Computed values

Crystal	Symmetry	System	Theory	Average volume per atom [A^3/atom]	expt.
Co1 Pd5	P-6m2	+1.6% isotropic strain within the (0001) plane	EAM (force field)	14.5	-
C<sub>6</sub>H<sub>16</sub>Al<sub>2</sub>Cl<sub>4</sub>N<sub>2</sub>	P-1	uniaxial strain ∥ [010]: +1%	HSE06+D3	11.5	-
YOs2GeP	I4mm	-	HISS	16.4	-
Co2 Fe9 Ni1	P4/mmm	-	EAM (force field)	11.6	-
Co3 Ge1 Nb2	P6<sub>3</sub>/mmc	-	GGA-PBEsol	12.8	-
Mo3 Se4 Te2	P3m1	external pressure of 2 GPa	CHGNet 0.3.0+D3(BJ) (machine-learned potential)	20.8	-
ordered Ga<sub>2</sub>Al<sub>1.5</sub>In<sub>0.5</sub>As<sub>3</sub>Bi	Cm	-	PET-OMAD-S (machine-learned potential)	25.5	-
Ag1 Au1 Ga2 La1	P4/nmm	-	rVV10+U	22.0	-
C<sub>6</sub>H<sub>4</sub>Br<sub>2</sub>S	P2<sub>1</sub>/c	external pressure of 1 GPa	HSE06+D3	13.7	C6H4Br2S (P21/c) at ambient pressure: volume = 14.62 Å³/atom (173 K, diffraction)
Fe4 Pd3 Pt2	Imm2	-	EAM (force field)	13.2	-
Cr1 Fe2 Ta4 Ti1	P4/mmm	-	MACE-MPA-0 (machine-learned potential)	15.3	-
PF<sub>3</sub> (trifluorophosphine)	Ama2	-0.75% isotropic strain within the (100) plane	HSE06+D3	18.0	-
Ca1 Ga1 Sn1	P6<sub>3</sub>/mmc	-	r²SCAN	25.6	-
γ-Ge3N4	Fd-3m	-2.4% biaxial strain in the (110) plane	GGA-PBEsol	9.6	-
Au1 Gd1 O1 S1	Cmme	-	SevenNet-0 (machine-learned potential)	18.2	-
Na2TlSbO4	I-42m	-	MS1	17.2	-
Ba2 Ge1 O6 Zr1	P4/mmm	ordered P4/mmm structure with 33% unlike-atom pairs	r²SCAN	13.5	-
As3 Na1 Zn4	R-3m	uniaxial strain ∥ [11-20]: +0.8%	HSE	20.7	unstrained As3 Na1 Zn4 (R-3m): volume = 20.61 Å³/atom (200 K, diffraction)
Ga1 Hf2 Ni4 Zn1	P-3m1	uniaxial strain ∥ [1-100]: -0.8%	GGA-PBEsol	13.8	-
Cd5 O1 S4	I-4m2	-	LDA	22.0	-
Hf3 Ni1 O1	Cmcm	-	BEEF-vdW	15.7	-
Ba3 C3 N3 Rh1	P6<sub>3</sub>/m	external pressure of 2 GPa	GGA-PBEsol	20.2	-
Sc5BiSe4	Immm	-	SevenNet-0 (machine-learned potential)	22.1	-
Co1 Pd2 Pt4	R3m	-	MACE-MPA-0 (machine-learned potential)	15.1	-